With EAM (force field), we obtain for Ag5Al7 in Amm2 (remark: doubtful: it relaxed to a cell whose proportions differ from the given one's by over 8%) a Hill-averaged shear modulus G_H of 28.91 GPa, a Young's modulus (Voigt–Reuss–Hill average) of 79.24 GPa, a ν (Hill average) of 0.371, a longitudinal sound velocity v_l (polycrystalline) of 4.827 km s⁻¹, an aggregate shear-wave velocity V_S of 2.189 km s⁻¹ and an elastic Debye temperature θ_D of 287.4 K.
Calculations on Zn9Te2SeC9 in P-62m with SevenNet-l3i5 (machine-learned potential) yield a formation energy per atom of 0.5 eV per atom.
Calculations on Al2CF2 in R-3m with r²SCAN+rVV10 yield a calculated bandgap of 1.4 eV.
Calculations on In5Ga3Te8 in P3m1 with rSCAN (remark: doubtful: it includes the strain energy of another functional's geometry) yield a formation energy per atom of -0.4 eV per atom.
Calculations on Na4BaAs2 in R-3m with DFT (r2SCAN) yield an average electron effective mass of 0.13 m₀.
With r²SCAN+D3(BJ), we obtain for C26H34N4 in P-1 (pressurized to 3 GPa) (remark: doubtful: the cell isn't fully relaxed) a calculated minimum direct band gap of 1.509 eV.
With SevenNet-0 (machine-learned potential), we obtain for Sc4RuNi2Zn in R-3m a frequency of the lowest Γ-point optical mode (negative values denote imaginary frequencies) of 60.56 1/cm.
Calculations on zirconium pentatelluride in Cmcm with r²SCAN+rVV10 yield a calculated density of 5.947 g/cc, a mean nearest-neighbor separation of 2.883 Å, a lattice parameter a of 4.010 Å, a b-axis length of 14.77 Å, a lattice parameter c of 13.76 Å and a ⟨d⟩ from the Zr site to its 8 NNs of 2.976 Å. Measurements on it find a density of 6.079 g/cm³ (298 K, pycnometry) and a = 3.96, b = 14.5, c = 13.78 Å (powder X-ray diffraction, on the paper's own axes).
With PBEsol+D3(BJ), we obtain for Sr5BiPO2 in Cm a hole effective mass m_h* harmonically averaged over directions of 0.904 m₀.
With DFT-PBEsol, we obtain for Sr6Al2O in Fm-3m a calculated bandgap of 0.0 eV.
With MACE-MPA-0 (machine-learned potential), we obtain for La3NbO7 in Cmcm (+2.4% uniaxial strain along [010], other dimensions held) a total energy per atom referenced to zero strain of 4.268 meV/atom and a σ (uniaxial, tension positive) of 3.680 GPa.
Calculations on VGaF3 in Pm-3m with MS1 yield a highest spin moment of any atom of 2.665 Bohr magnetons.
With SevenNet-0+D3(BJ) (machine-learned potential), we obtain for carbon dioxide in Pbcn (pressurized to 8 GPa) a V/N of 10 Å³ per atom. As measured, CO2 (Pa-3) at ambient pressure has a volume of 14.82 Å³/atom (150 K, diffraction).
Calculations on Sn4SiC3 in R3m with LAK yield a D(E) averaged from about 0.2 eV below to about 0.2 eV above E_F of 0.304 states/eV per atom.
With DFT-PBEsol, we obtain for scheelite-type calcium molybdate in I4_1/a (sheared by +6.75% between the [110] and [001] axes) a calculated bandgap of 3.3 eV. In experiments on unstrained CaMoO4 (I41/a), the band gap is 3.87 eV (powder, optical band gap).
With PET-OMat-S (machine-learned potential), we obtain for Sr2MgSe3 in Immm a frequency of the lowest Γ-point optical mode (negative values denote imaginary frequencies) of -103.0 1/cm.
With OFR2, we obtain for langasite-type Sr3Fe3Si2NbO14 (magnetic ordering: UUD) (remark: doubtful: differences from other cells or methods may come from unequal k-meshes, smearings or other settings) a highest spin moment of any atom of 3.903 Bohr magnetons. In experiments on Sr3Fe3Si2NbO14 (P321), the ordered moment is 3.87 μB (for Fe, 1.8 K, neutron powder diffraction).
With DFT-PBEsol, we obtain for Ni8Ga in I4/mmm a V/N of 11 Å³ per atom.
With rev-vdW-DF2, we obtain for HfSn4S4Se6 in P3m1 (-1% biaxial strain in the (0001) plane) a 50th-percentile optical transition energy of 3.873 eV, a total energy per atom referenced to zero strain of 2.124 meV/atom and an avg. in-plane stress (+ = tension) of -1.346 GPa.
With DFT-PBEsol, we obtain for Ti2FeIr2PdZn2 in P-4m2 a V/N of 13 Å³ per atom.
Calculations on LaFe2Zn2C in P4/mmm with mBEEF yield a D(E) averaged from about 0.2 eV below to about 0.2 eV above E_F of 0.559 states/eV per atom, a degree of spin polarisation around E_F of -40.47 % and a highest spin moment of any atom of 2.450 Bohr magnetons.
With SevenNet-l3i5 (machine-learned potential), we obtain for LaScCu2O4 in P-3m1 a frequency of the lowest Γ-point optical mode (negative values denote imaginary frequencies) of 35.74 1/cm.
With HSE12, we obtain for LaOs2Zn2C in P4/mmm a calculated bandgap of 0.0 eV.
With DFT (r2SCAN), we obtain for GaAlBAs3 in Cm (remark: doubtful: the result may have an error that comes from the set-up or the analysis) a mean radius of the first coordination shell around the arsenic site of 2.250 Å.
With DFT-PBEsol, we obtain for LuNi2TaO6 in R3 an elastic Debye temperature θ_D of 411.4 K.
With HLE17, we obtain for CaAg2S2 in I41/amd an average electron effective mass of 0.40 m₀.
With DFT-PBEsol, we obtain for Sr4ZnCdGe4O2S12 in P-4 an average electron effective mass of 0.26 m₀.
Calculations on La8Sb3As2S3 in C2/m (-1% strain applied along the [001] axis) with hybrid DFT (HSE06) yield a calculated bandgap of 0.0 eV.
With DFT (LDA), we obtain for CaPdP in P6_3/mmc (ε_biax = -2% in the (10-10) plane) a calculated bandgap of 0.0 eV.
Calculations on rutile VO2 in P42/mnm (+1.5% uniaxial strain along [110]) with HSEsol yield a total magnetic moment per atom of 0.3 μB/atom.
With MACE-MPA-0 (machine-learned potential), we obtain for Ti5MoCu4 in P4/mmm (remark: without LO-TO splitting) a highest phonon wavenumber at q = 0 (without LO–TO splitting) of 231 1/cm.
Calculations on a two-dimensional crystal of TiSnTeS3 (in the ZrSnTeS3 lattice) with DFT (LDA) yield a calculated bandgap of 0.0 eV.